Calculated properties

DFT-r2SCAN predicts that Ca3MgC4N8 in #166 has a bulk modulus B of 81 GPa.
DFT-PBEsol predicts that TlGeBiI6 in #149 has a bulk modulus B of 15 GPa.
Experimentally, ZnSiO3 (high-pressure P21/c clinopyroxene) has a bulk modulus of 68 GPa (K0 of high-pressure phase). DFT-PBEsol gives zinc metasilicate (ZnSiO3) in #62 a bulk modulus B of 262 GPa.
PET-OMat-S (machine-learned potential) gives Al4MnCu in #123 a bulk modulus B of 124 GPa.
CHGNet 0.3.0 (machine-learned potential) gives FeBi6O12 in #148 a bulk modulus B of 30 GPa.
PET-OMat-S (machine-learned potential) predicts that LiSmSe2 in #166 has a bulk modulus B of 40 GPa.
DFT-PBEsol gives W6PtAl in #200 a bulk modulus B of 300 GPa.
MACE-MPA-0 (machine-learned potential) predicts that V10Cr in C2/m has a bulk modulus B of 200 GPa.
PET-OMAD-S (machine-learned potential) predicts that LiGaC in #194 has a bulk modulus B of 81 GPa.
When NaTaF6 (Fm-3m) is measured, the bulk modulus is 14.47 GPa (high-pressure powder diffraction). DFT-r2SCAN predicts that sodium hexafluorotantalate (NaTaF6) in #132 has a bulk modulus B of 31 GPa.
MACE-MPA-0 (machine-learned potential) predicts that RuNi2Cu3 in #6 has a bulk modulus B of 176 GPa.
DFT-PBEsol gives ZrFe2Sn in Fm-3m a bulk modulus B of 190 GPa.
PET-OMAD-S (machine-learned potential) predicts that Sc2CuIn3 in #156 has a bulk modulus B of 74 GPa.
DFT-PBEsol predicts that TaMo2 in #227 has a bulk modulus B of 251 GPa.
MACE-MPA-0 (machine-learned potential) gives La4VP2Se in #10 (remark: not the ground state) a bulk modulus B of 60 GPa.
When YS (Fm-3m) is measured, the bulk modulus is 96.95 GPa. DFT-r2SCAN gives rock-salt YS in Fm-3m a bulk modulus B of 100 GPa.
DFT-r2SCAN predicts that Cr3Mo5 in Im-3m has a bulk modulus B of 272 GPa.
PET-OMAD-S (machine-learned potential) predicts that Li3PSSe3 in #8 has a bulk modulus B of 30 GPa.
MACE-MPA-0+D3(BJ) (machine-learned potential) gives SrSc2HfO6 in #148 a bulk modulus B of 130 GPa.
MACE-MPA-0 (machine-learned potential) predicts that Al4Si3GeO14 in #166 has a bulk modulus B of 240 GPa.
DFT-HSE06 gives CaLaGaPb in #38 a bulk modulus B of 48 GPa.
DFT-PBEsol predicts that Ti6N6TeS2 in P-31m has a bulk modulus B of 163 GPa.
MACE-MPA-0 (machine-learned potential) predicts that HfIrFeB2 in #119 has a bulk modulus B of 227 GPa.
PET-OMAD-S (machine-learned potential) gives Cu2In4AsPSe4 in #21 a bulk modulus B of 59 GPa.